Computed values

Sr₂RuSnO₆ (C2/m), (100) biaxial strain, ε = +2% / SCAN / net magnetic moment μ 0.20 Bohr magnetons per atom
CrNbO₄ (Cmmm), opposite spins on successive (001) layers / HSE06 / net magnetic moment μ 0.00 Bohr magnetons per atom
Cr₃Fe₃Ni₂C₂ (P4̄m2), -0.8% strain applied along the [110] axis / PBEsol (remark: doubtful) / net magnetic moment μ 0.58 Bohr magnetons per atom
Co₃Ir (P6̄m2) / LDA / net magnetic moment μ 1.10 Bohr magnetons per atom
VSnS₄ (P3m1) / WC / net magnetic moment μ 0.17 Bohr magnetons per atom
Fe2AsSb (Amm2) / revPBE / net magnetic moment μ 0.62 Bohr magnetons per atom
TiNbN₂ (P6̄m2) / LDA / net magnetic moment μ 0.00 Bohr magnetons per atom
RbKVF₆ (P2₁) / PBE+U / net magnetic moment μ 0.11 Bohr magnetons per atom
Ba2LaNi3O7 (Pmmm) / PBE+U / net magnetic moment μ 0.39 Bohr magnetons per atom
InVCSn (P3m1) / revTPSS / net magnetic moment μ 0.19 Bohr magnetons per atom
CoPtPdMn (Pmmm) / PBE (remark: not the ground state) / net magnetic moment μ 1.52 Bohr magnetons per atom
CoCu₂ (I4/mmm), under +3.6% shear between [001] and [100] / PBEsol / net magnetic moment μ 0.52 Bohr magnetons per atom
Fe₆CoPt (P4/mmm), -3% strain along the [110] axis, no transverse cell relaxation / revPBE / net magnetic moment μ 2.26 Bohr magnetons per atom
FeNbO₂Se₂ (P2/m), opposite spins on successive (010) layers / rev-vdW-DF2 / net magnetic moment μ 0.00 Bohr magnetons per atom
Li₄CoO₃ (Cc) / PBE+U / net magnetic moment μ 0.38 Bohr magnetons per atom
MnAu2 (I4/mmm), +3% biaxial strain in the (001) plane, other dimensions held / PBEsol / net magnetic moment μ 1.36 Bohr magnetons per atom [lab value: unstrained MnAu2 (tetragonal, I4/mmm): saturation moment per atom = 1.16 μB (in a saturating field, field-induced ferromagnetic state, extrapolated to infinite field and 0 K, magnetization)]
Mn5Co3N2 (Pmm2), +1.2% shear strain between [010] and [100] / AM05 (remark: doubtful) / net magnetic moment μ 0.75 Bohr magnetons per atom
Ta₅Cr₅N₁₂ (P321) / r2SCAN+rVV10 / net magnetic moment μ 0.34 Bohr magnetons per atom
Ni (Im3̄m) / PBEsol / net magnetic moment μ 0.56 Bohr magnetons per atom [lab value: Ni (bcc, Im-3m): saturation moment per atom = 0.52 μB (film under 3.5 nm thick on GaAs(001))]
CuCoPtNi (Pmmm) / PBEsol / net magnetic moment μ 0.67 Bohr magnetons per atom
K₃Fe₂ZnF₉ (P4/mmm) / PBE+U / net magnetic moment μ 0.00 Bohr magnetons per atom
MnFe₂Ge (R3̄m), (0001) biaxial strain, ε = -1.5% / PBE (remark: doubtful) / net magnetic moment μ 0.00 Bohr magnetons per atom [lab value: unstrained MnFe2Ge (hexagonal DO19, P63/mmc): saturation moment per atom = 1.255 μB (5 K, vibrating sample magnetometry)]
Li₂Ti₇V₂O₁₉ (C2/m) / r2SCAN / net magnetic moment μ 0.07 Bohr magnetons per atom
CaNi5 (P6/mmm) / PBEsol / net magnetic moment μ 0.35 Bohr magnetons per atom
CaLaCr3O7 (P21) / PBE+U / net magnetic moment μ 0.25 Bohr magnetons per atom
Mn3SnN (Pm-3m), on the lattice of Mn3GaN / PBE / net magnetic moment μ 0.47 Bohr magnetons per atom [lab value: unstrained Mn3SnN (perovskite, Pm-3m): saturation moment per atom = 0.396 μB (ferromagnetic, per Mn atom)]
YV₂CoH₆ (Amm2) / PBEsol / net magnetic moment μ 0.08 Bohr magnetons per atom
KCrS₂ (R3̄m) / PBE / net magnetic moment μ 0.75 Bohr magnetons per atom
SrMnF₄ (I4/mcm), in the CaMnF₄ lattice / PBEsol+U / net magnetic moment μ 0.83 Bohr magnetons per atom
FeB (Pnma), -1.2% uniaxial strain along [010] / WC / net magnetic moment μ 0.56 Bohr magnetons per atom [lab value: unstrained FeB (FeB type, Pnma): saturation moment per atom = 0.56 μB (bulk magnetic measurements)]
Gd₂AuGa₇ (P4mm) / PBE+U / net magnetic moment μ 0.00 Bohr magnetons per atom
CaMnBi2 (P4/nmm), +3% shear strain between [110] and [001] / r2SCAN (remark: not the ground state) / net magnetic moment μ 1.09 Bohr magnetons per atom